First-principles data

PBE predicts that orthorhombic ReMo (Cmm2) has an average DOS within approximately ±0.2 eV of the Fermi level of 0.926 states/eV per atom.
PET-OMAD-S (machine-learned potential) predicts that orthorhombic CuScSTe (Pmm2) has a formation energy per atom of -0.98 eV per atom.
PBE gives cubic triiron aluminide (Fm-3m) an average DOS within approximately ±0.2 eV of the Fermi level of 0.888 states/eV per atom, an average vF of 2.528 10⁵ m/s, a spin polarization near the Fermi level of -50.18 % and a largest on-site spin moment of 2.365 Bohr magnetons. Measurements on it find an ordered moment of 2.14 μB (ordered bcc, for Fe, Fe site with eight Fe neighbours).
PBE+D4 predicts that SrZnO2 (Pnma) has a hole effective mass mh* harmonically averaged over directions of 1.544 m0.
LDA predicts that a two-dimensional structure of cerium tritelluride (under an in-plane biaxial strain of +2%) has a magnetization M of 0.16 μB/atom.
SevenNet-l3i5 (machine-learned potential) gives hexagonal manganese monoantimonide (P63/mmc) (initially wurtzite) a formation energy per atom of 0.24 eV per atom. In the lab, it shows a formation enthalpy of -27.2 kJ/mol (hexagonal, 298 K).
PBEsol predicts that trigonal NbHf2N3 (P-3m1) has a cell volume per atom of 11.1 Å3/atom.
EAM (force field) gives tetragonal NiCo2Cu (I4/mmm) a lowest zone-center optical phonon frequency (negative if imaginary) of 199.1 1/cm.
SevenNet-l3i5 (machine-learned potential) predicts that trigonal TiLa3O6 (P3m1) has a cell volume per atom of 14.9 Å3/atom.
PBEsol gives alpha-Sr2CrO4 (I4/mmm) an average DOS within approximately ±0.2 eV of the Fermi level of 0.374 states/eV per atom, a spin polarization near the Fermi level of 90.18 % and a largest on-site spin moment of 1.764 Bohr magnetons.
PBEsol gives orthorhombic Zr2SnBaO6 (Pmm2) (remark: doubtful: it includes the strain energy of another functional's geometry) a formation energy per atom of -2.93 eV per atom.
PBE0@PBE gives tetragonal ZrPbO2Se (P4mm) ((100) biaxial strain, ε = +1%) a theoretical direct band gap of 3.887 eV.
LAK predicts that tetragonal magnesium monoxide (P42/mnm) (-2% axial strain in the [001] direction) has a cell volume per atom of 12.3 Å3/atom. Experimentally, unstrained MgO (Fm-3m) has a volume of 9.33 Å³/atom (298 K, diffraction).
CHGNet 0.3.0 (machine-learned potential) gives tetragonal CoPtB2 (I-4m2) ((001) biaxial strain, ε = +0.5%) an E(ε) − E(0) of 0.206 meV per atom and a mean in-plane normal stress in the tension-positive convention of 0.578 GPa.
rigid-ion Morse (force field) predicts that cubic ordered Si0.5Ge0.5O2 (F-43m) has a cell volume per atom of 18.9 Å3/atom.
MACE-MPA-0 (machine-learned potential) gives trigonal magnesium orthogermanate (P-3m1) ((0001) biaxial strain, ε = -1%) an E(ε) − E(0) of 1.562 meV per atom and a mean in-plane normal stress in the tension-positive convention of -2.240 GPa.
PBEsol predicts that rutile tin(IV) oxide has a Voigt–Reuss–Hill shear modulus of 88.17 GPa, an isotropic Young's modulus in the Voigt–Reuss–Hill (VRH) scheme of 229.2 GPa, a C11 of 229.5 GPa, a C12 of 161.5 GPa and a C13 of 143.3 GPa. Measurements on it find a shear modulus of 101.8 GPa (rutile), a Young's modulus of 230 GPa (typical, dense ceramic), a C11 of 261.7 GPa (cassiterite (rutile structure), 298 K), a C12 of 177.2 GPa (single crystal) and a C13 of 155.5 GPa (cassiterite (rutile structure), 298 K).
GLLB-SC gives trigonal Ta2Zn4O9 (P-3c1) ((10-10) biaxial strain, ε = +3%) a theoretical direct band gap of 5.524 eV.
PBEsol predicts that cubic ScTlK2Br6 (Fm-3m) (at a pressure of 8 GPa) has a theoretical direct band gap of 1.618 eV.
PBEsol gives α-cuprous tetrachloroaluminate (ε = +1% along [001], all other strain components zero) an εs of 4.7.
PBEsol predicts that rutile GeO2 (P42/mnm) (at 9 GPa) has a unit cell dimension a of 4.360 Å, a c lattice constant of 2.869 Å, a density of 6.371 g cm⁻³, a mean nearest-neighbor separation of 1.871 Å, a d_min(Ge–first shell) of 1.871 Å and a first-shell Ge bond distance (max.) of 1.881 Å. Experiment gives GeO2 (rutile structure, P42/mnm) at ambient pressure a density of 6.279 g/cm³ (298 K). Experiment gives GeO2 (tetragonal, P42/mnm) at ambient pressure a = 4.396, c = 2.863 Å.
rev-vdW-DF2 gives trigonal Ge2Al2Te5 (P-3m1) ((0001) biaxial strain, ε = -2.4%) a cell volume per atom of 26.5 Å3/atom.
r²SCAN+D3(BJ) predicts that Li6ZnS4 (P63mc) (remark: doubtful: it includes the strain energy of another functional's geometry) has a formation energy per atom of -1.42 eV per atom.
SevenNet-l3i5 (machine-learned potential) predicts that tetragonal ordered BiTa0.5Nb1.5Ge2Sb (I4mm) has a formation energy per atom of -0.20 eV per atom.
HSE06@PBE gives rhombohedral BeK4P2 (R-3m) a theoretical direct band gap of 1.798 eV.
Tersoff (force field) predicts that SC16 gallium monoarsenide ((111) biaxial strain, ε = +3%) has an E(ε) − E(0) of -3.545 meV per atom and a mean in-plane normal stress in the tension-positive convention of 4.360 GPa.
PET-MAD-S 1.6 (machine-learned potential) gives Cu2TlTe2 (I4/mmm) (+1% biaxial strain in the (001) plane, other dimensions held) an E(ε) − E(0) of 1.178 meV per atom and a mean in-plane normal stress in the tension-positive convention of 0.744 GPa.
r²SCAN+rVV10 predicts that cubic LaCoO3 (Pm-3m) (at 2.5 GPa) (remark: doubtful) has a largest on-site spin moment of 1.528 Bohr magnetons.
r2SCAN gives hexagonal Nb3Te4 (P63/m) (-2% axial strain in the [1-100] direction) an average DOS within approximately ±0.4 eV of the Fermi level of 0.385 states/eV per atom, an E(ε) − E(0) of 2.411 meV per atom and a uniaxial normal stress (compression negative) of -1.430 GPa.
r2SCAN predicts that a two-dimensional structure of ordered In0.75Ga0.25Se0.75S0.25 (under an in-plane biaxial strain of +1.5%) has an E_vac − E_VBM of 6.15 eV.
PBE+D3(BJ) predicts that trigonal zirconium(IV) selenide (P-3m1) (-1% axial strain in the [1-100] direction) has a cell volume per atom of 24.0 Å3/atom.
PW91 gives hexagonal Ga3In2Sc3 (P-6m2) a cell volume per atom of 21.6 Å3/atom.